DFT results

When In3Ga2P4As [I-4m2] (at 3 GPa) is calculated with PET-OMAD-S+D3(BJ) (machine-learned potential), the atomic volume is 22 A^3/atom.

We ran GGA-PBEsol on YLuBi2 [P4/mmm] (on the lattice of YUBi2) and found that its mean nearest-neighbor separation is 3.112 angstrom and its mean distance d_avg of the 6 nearest atoms from the Lu site is 3.119 angstrom.

We ran r²SCAN+D3(BJ) on CBrN [R3m, No. 160] and found that its calculated lowest direct band-gap energy E_dir is 5.711 eV.

We ran DD-r²SCANH on ordered Sn0.5GeSi1.5N4 [Cc, No. 9] and found that its calculated lowest direct band-gap energy E_dir is 5.195 eV.

We ran r²SCAN+rVV10 on VSn2PtS8 [P2/m, No. 10] and found that its atomic volume is 21 A^3/atom.

We ran GGA-PBEsol on Sc2FeCo3 [R-3m] and found that its electronic density of states near the Fermi level (within about 0.2 eV) is 1.182 states/eV per atom, its spin polarization near the Fermi level is -21.23 %, its VRH shear modulus G is 60.92 GPa, its VRH-averaged elastic modulus E is 154.9 GPa, its C11 is 205.3 GPa and its C12 is 75.75 GPa.

We ran GGA-PBEsol on MgIr2Ga2 [P4/mbm, No. 127] (external pressure of 3 GPa) and found that its electronic density of states near the Fermi level (within about 0.2 eV) is 0.245 states/eV per atom.

When bcc metallic silver is calculated with OFR2, the atomic volume is 17 A^3/atom. In experiments on Ag (Fm-3m), the volume is 17.05 Å³/atom (293 K, diffraction).

When Nb4W3Mo2 [P-3m1, No. 164] is calculated with MS1, the atomic volume is 16 A^3/atom.

We ran GGA-PBEsol on NbRu5Al4 [P4/mmm] and found that its C33 is 367.4 GPa, its C44 is 114.5 GPa, its Hill-averaged Poisson ratio is 0.284, its polycrystalline P-wave velocity is 6.613 km/s, its polycrystalline shear wave velocity is 3.633 km/s and its θD from elastic constants is 503.7 K.

When C8H7Cl4N2O2 [P21/m, No. 11] (external pressure of 3 GPa) is calculated with r²SCAN+D3(BJ), the lowest optical-branch frequency at the BZ center (negative for an imaginary mode) is 46.82 1/cm.

We ran GGA-PBEsol on Hf2ReS3Se3 [Cm, No. 8] and found that its electronic density of states near the Fermi level (within about 0.2 eV) is 0.236 states/eV per atom.

We ran GGA-PBEsol on Ta2AlC MAX phase (external pressure of 5 GPa) and found that its atomic volume is 14 A^3/atom.

When calcium digermanide [P42/mnm, No. 136] is calculated with PET-OMat-S (machine-learned potential), the atomic volume is 33 A^3/atom.

We ran optB88-vdW on Ag2MgSiO4 [I-4, No. 82] (external pressure of 8 GPa) and found that its electron effective mass m* is 0.39 m_e.

When Hf3Nb2C3N2 [I4/mmm] is calculated with SevenNet-0 (machine-learned potential), the C44 is 99.44 GPa, the Hill-averaged Poisson ratio is 0.289, the polycrystalline P-wave velocity is 6.382 km/s, the polycrystalline shear wave velocity is 3.476 km/s and the θD from elastic constants is 507.3 K.